{"formula": "Ca₂Pt₂GaSn₃", "sg": "Cm, monoclinic", "xc": "PET-MAD-S 1.6 (machine-learned potential)", "E_f [eV/atom]": -0.80}
{"formula": "Al₅N₃As₂", "sg": "C2, monoclinic", "xc": "PBEsol", "E_f [eV/atom]": -0.83}
{"formula": "Fr₃Bi", "sg": "Fm-3m, cubic", "xc": "PET-MAD-S 1.6 (machine-learned potential)", "E_f [eV/atom]": -0.26}
{"formula": "HfPdCuIn", "sg": "F-43m", "xc": "WC", "remark": "doubtful: it includes the strain energy of another functional's geometry", "E_f [eV/atom]": -0.48}
{"formula": "Fe₈Pt₂NiPd", "sg": "C2/m, monoclinic", "xc": "PBEsol", "E_f [eV/atom]": -0.01}
{"formula": "Cu₄Sn₃Bi", "sg": "Pmm2, orthorhombic", "xc": "r2SCAN", "E_f [eV/atom]": 0.06}
{"formula": "HfGeO4", "sg": "I41/amd", "xc": "revTPSS", "E_f [eV/atom]": -2.64}
{"formula": "Lu3ScC2F4", "sg": "Cm", "xc": "HSE06", "E_f [eV/atom]": -2.57}
{"formula": "SnTe2", "sg": "P-3m1", "xc": "HSE06", "remark": "doubtful: it includes the strain energy of another functional's geometry", "E_f [eV/atom]": -0.08}
{"formula": "Cd2HgO3", "sg": "Cc", "xc": "PBEsol+D3", "remark": "doubtful: it includes the strain energy of another functional's geometry", "E_f [eV/atom]": -1.11}
{"formula": "SrSm₂Al₂O₇", "sg": "I4/mmm, tetragonal", "xc": "BEEF-vdW", "E_f [eV/atom]": -3.09}
{"formula": "Sc₂Zr₂SeS₅", "sg": "Pm, monoclinic", "xc": "LDA", "remark": "doubtful: it includes the strain energy of another functional's geometry", "E_f [eV/atom]": -1.86}
{"formula": "LaAu₂ZnAl₂", "sg": "P-3m1, trigonal", "xc": "r2SCAN", "E_f [eV/atom]": -0.61}
{"formula": "Sb₂SnTe₄Se", "sg": "P1, triclinic", "xc": "r²SCAN+D3(BJ)", "E_f [eV/atom]": -0.09}
{"formula": "CuAgB2F10", "sg": "P4", "xc": "PBEsol", "E_f [eV/atom]": -2.14}
{"formula": "WNi₃", "sg": "Pm-3n, cubic", "xc": "HSE06", "E_f [eV/atom]": 0.05}
{"formula": "ScSbSe2Te", "sg": "Cm", "xc": "rVV10", "E_f [eV/atom]": -0.88}
{"formula": "monoclinic KO₃Cl", "xc": "AM05", "remark": "doubtful: it includes the strain energy of another functional's geometry", "E_f [eV/atom]": -0.76, "expt.": "formation enthalpy = -397.7 kJ/mol (298.15 K, National Bureau of Standards evaluation of thermochemical measurements)"}
{"formula": "Ti₄Co₃IrGe₄", "sg": "Pm, monoclinic", "xc": "MS0", "remark": "doubtful: it includes the strain energy of another functional's geometry", "E_f [eV/atom]": -0.71}
{"formula": "MnAgZn", "sg": "P4/nmm", "xc": "PET-OMat-S (machine-learned potential)", "E_f [eV/atom]": -0.01}
{"formula": "La₈AsP₃Se₄", "sg": "C2, monoclinic", "xc": "PET-OMAD-S (machine-learned potential)", "E_f [eV/atom]": -1.72}
{"formula": "ScZrZn₂", "sg": "Fm-3m, cubic", "xc": "OFR2", "remark": "doubtful: it includes the strain energy of another functional's geometry", "E_f [eV/atom]": -0.32}
{"formula": "Ba₄Ru₄AsP₃F₄", "sg": "I4mm, tetragonal", "xc": "PET-MAD-S 1.6 (machine-learned potential)", "E_f [eV/atom]": -2.22}
{"formula": "Mg₅Pt₂", "sg": "C2/c, monoclinic", "xc": "PBEsol", "E_f [eV/atom]": -0.59}
{"formula": "InGaAl₃Sb₅", "sg": "Cm, monoclinic", "xc": "r2SCAN", "E_f [eV/atom]": -0.24}
{"formula": "TiAgIn", "sg": "P6₃/mmc, hexagonal", "xc": "HSE06", "remark": "doubtful: it includes the strain energy of another functional's geometry", "E_f [eV/atom]": -0.02}
{"formula": "lanthanum orthoantimonate (LaSbO₄)", "sg": "I4₁/a, tetragonal", "xc": "PBEsol", "E_f [eV/atom]": -2.36}
{"formula": "LaScAl₂", "sg": "P4/mmm, tetragonal", "xc": "LDA", "remark": "doubtful: it includes the strain energy of another functional's geometry", "E_f [eV/atom]": -0.40}
{"formula": "Y₃Sc₂Sb₃", "sg": "P6₃/mcm, hexagonal", "xc": "HSE06", "E_f [eV/atom]": -1.09}
{"formula": "ZrNbN", "sg": "P4/nmm, tetragonal", "xc": "vdW-DF3-opt1", "remark": "doubtful: it includes the strain energy of another functional's geometry", "E_f [eV/atom]": -1.31}
{"formula": "MgCd₄Se₂Te₃", "sg": "R3m, rhombohedral", "xc": "SCAN", "remark": "doubtful: it includes the strain energy of another functional's geometry", "E_f [eV/atom]": -0.65}
{"formula": "BaScAuTe₃", "sg": "P2₁/m, monoclinic", "xc": "r²SCAN+SOC", "remark": "doubtful: it includes the strain energy of another functional's geometry", "E_f [eV/atom]": -1.32}